Calculated properties

Calculations on ordered Ni2Ge0.5Si0.5 [P-6m2] with PBEsol yield a cell volume per atom of 11.0 Å^3/atom.

With PBE, we obtain for Mg2ZnO3 [P3m1] (P3m1 order with 17% unlike pairs) (remark: doubtful: it includes the strain energy of another functional's geometry) a ΔE relative to the P3m1 ordered structure (33% unlike pairs) of 3.354 meV atom⁻¹.

With PBEsol, we obtain for ordered Sc0.5Al0.5N [P-3m1] (+3.6% shear strain between [1-100] and [0001]) a mean NN distance of 2.106 Å, a shortest Sc–neighbor distance in the first coordination shell of 2.167 Å and a distance from scandium to the furthest atom in its first coordination sphere of 2.221 Å.

With PBE, we obtain for Ni3Bi2S2 [C2/m] a cell volume per atom of 18.7 Å^3/atom. Experiment gives it a volume of 18.28 Å³/atom (diffraction).

Calculations on AlB3N4 [Imm2] (at 3 GPa) with PET-OMat-S+D3(BJ) (machine-learned potential) yield a cell volume per atom of 9.6 Å^3/atom.

Calculations on ErFeO3 [Pnma] with PBE+U yield a cell volume per atom of 11.3 Å^3/atom. Experimentally, ErFeO3 (Pnma) has a volume of 11.15 Å³/atom (diffraction).

Calculations on In3AlN4 [C2/m] (+2% uniaxial strain along [010]) with PET-MAD-S 1.6+D3(BJ) (machine-learned potential) yield a cell volume per atom of 11.5 Å^3/atom.

Calculations on GeSi3O8 [P2/m] with PBEsol yield a shortest Si–neighbor distance in the first coordination shell of 1.774 Å and a distance from silicon to the furthest atom in its first coordination sphere of 1.813 Å.

Calculations on cubic perovskite CaTiO3 with PBE yield an electron effective mass m* of 0.54 m₀.

Calculations on InAlN2 [P3m1] (at 1.5 GPa) with PET-OMat-S (machine-learned potential) yield a lowest optical phonon frequency at Γ (imaginary shown as negative) of 147.3 cm⁻¹.

Calculations on BaSrMo2O6 [P4/mmm] (+2% biaxial strain in the (110) plane, other dimensions held) with PBEsol (remark: doubtful) yield a DOS near E_F (about ±0.2 eV) of 0.376 states/eV per atom and an E_strain of 13.15 meV atom⁻¹.

Calculations on cubic TiC with PBEsol (remark: doubtful) yield an average v_F of 5.604 10⁵ m/s.